formula	space group	case	theory	remark	result	experiment
In3P2Sb	I-4m2	under 3 GPa pressure	SevenNet-l3i5 (machine-learned potential)	-	volume 28 Å³/atom	-
Mn3NiN	P4/mmm	-	DFT-PBEsol	-	magnetic moment per atom 0.9 Bohr magnetons per atom	-
PbSiC2	P3m1	-3% biaxial strain in the (0001) plane, other dimensions held	PET-OMat-S (machine-learned potential)	-	E_strained − E_unstrained 28.10 meV atom⁻¹; average in-plane stress (tensile positive) -10.85 GPa	-
Hf2Ti2AlN3	P-3m1	-	WC	-	calculated energy gap 0.0 eV	-
Sr3ZrHf2O9	P4/mmm	-	DFT (r2SCAN)	doubtful: it includes the strain energy of another functional's geometry	heat of formation -3.6 eV/atom	-
alpha-quartz SiO2	P3221	-1% biaxial strain in the (0001) plane	Tersoff (force field)	-	volume 14 Å³/atom	unstrained SiO2 (P3121): volume 12.56 Å³/atom (diffraction)
BaAu2PbO4	C2/m	+1.5% biaxial strain in the (001) plane	DFT-PBE	-	E_strained − E_unstrained 2.777 meV atom⁻¹; average in-plane stress (tensile positive) 1.381 GPa	-
layered perovskite Sr2RuO4	I4/mmm	-4.5% biaxial strain in the (001) plane	CHGNet 0.3.0 (machine-learned potential)	-	E_strained − E_unstrained 51.66 meV atom⁻¹; average in-plane stress (tensile positive) -15.63 GPa	-
Na2MnO3	C2/m	-	DFT (LDA)	not the ground state	heat of formation -2.1 eV/atom	-
TiGeSiO6	P2	(001)-plane biaxial strain: -3%	DFT (r2SCAN)	-	length of lattice vector a 5.118 Å; unit-cell edge length b 5.753 Å; unit cell dimension c 5.540 Å; theoretical density 2.787 g/cc; mean nearest-neighbor separation 1.668 Å; shortest Si nearest-neighbour distance 1.601 Å	-
Li2PdO2	Immm	uniaxially strained by -2.25% along [010], zero transverse strain	DFT-PBEsol	-	static dielectric constant κ 12	-
Ag3Bi2SbS6	P-3m1	-	DFT (LDA)	without LO-TO splitting	maximum zone-center phonon frequency (no LO-TO splitting) 255 cm⁻¹	-
Li2AuSn	F-43m	-	DFT (r2SCAN)	-	heat of formation -0.6 eV/atom	-
WMo2	Fmmm	(001)-plane biaxial strain: +1.5%	DFT-PBE	without LO-TO splitting	maximum zone-center phonon frequency (no LO-TO splitting) 232 cm⁻¹	-
ZnCo2Ge	Fm-3m	at 8 GPa	DFT-PBEsol	-	volume 11 Å³/atom	-
Ti4VC5	R-3m	-	PET-OMAD-S (machine-learned potential)	-	volume 10 Å³/atom	-